Calculated properties

1. γ-FeTiH2 in No. 65: r2SCAN magnetic moment 0.00 μB per atom
2. PtMnTe2 in No. 51, -1% uniaxial strain parallel to [100]: HSE06 magnetic moment 0.94 μB per atom
3. MoVSnSe6 in No. 156: rev-vdW-DF2 magnetic moment 0.12 μB per atom
4. CoRu3 in No. 25, constrained to the Ru3Rh lattice: PBEsol magnetic moment 0.14 μB per atom
5. CdMnO2 in R-3m, at 5 GPa: r2SCAN magnetic moment 1.25 μB per atom
6. Cd4Mn7CoO16 in P-4m2: r2SCAN magnetic moment 1.07 μB per atom
7. V2Cu2O7 in No. 12, applied [100]–[010] shear of +2.25%: PBE+U magnetic moment 0.00 μB per atom
8. fcc Ni: PBEsol magnetic moment 0.62 μB per atom; vs experiment: saturation moment per atom = 0.61 μB (fcc, 0 K)
9. L10 PtFe, (001) in-plane biaxial strain of -0.8%: PBE magnetic moment 1.62 μB per atom; vs experiment: unstrained PtFe (P4/mmm): net moment = 1.7 μB/atom
10. Ni2AlFe in P4/mmm, +1.5% uniaxial strain along [001]: revPBE magnetic moment 0.87 μB per atom
11. VSSe, sheet, -0.5% biaxial strain in its plane: PW91 magnetic moment 0.33 μB per atom
12. CrFeNiZn in P4mm: r2SCAN magnetic moment 1.77 μB per atom
13. Mn5CdS in P4/mmm, on the lattice of Mn5CdSe: PBEsol magnetic moment 0.00 μB per atom
14. FeLiP2O7 in No. 4, ↑↓↑↓ spin stacking of (001) planes: HSE06 magnetic moment 0.00 μB per atom
15. Mn3Co3Ni4 in P4mm: WC magnetic moment 1.12 μB per atom
16. FeMnSe2 in No. 164, -2.4% [0001] uniaxial strain, lateral dimensions fixed: optB88-vdW magnetic moment 1.23 μB per atom
17. Al2PdTi in No. 225, at a pressure of 4.5 GPa: PBE (remark: doubtful) magnetic moment 0.00 μB per atom
18. Pt3V in No. 221: r2SCAN magnetic moment 0.35 μB per atom; vs experiment: saturation moment per atom = 0.0253 μB (Cu3Au type, atomically ordered)
19. NiRuCuAl in F-43m: PBEsol magnetic moment 0.24 μB per atom
20. Ni2PtPdCo2 in No. 156, -1.6% uniaxial strain parallel to [0001]: PBEsol magnetic moment 0.92 μB per atom
21. Ni2Co3Al3 in P4mm: WC magnetic moment 0.43 μB per atom
22. Sb2V2P3Cl3 in No. 25, at a pressure of 2 GPa: PBEsol magnetic moment 0.36 μB per atom
23. Au2Mn in No. 139, at a pressure of 10 GPa: r2SCAN magnetic moment 1.36 μB per atom; vs experiment: Au2Mn (tetragonal, I4/mmm) at ambient pressure: saturation moment per atom = 1.13 μB (in a saturating field, field-induced ferromagnetic state, fields up to 300 kOe, pulsed-field magnetization)
24. VTi3O8 in No. 65, (100) in-plane biaxial strain of +2.4%: PBEsol magnetic moment 0.08 μB per atom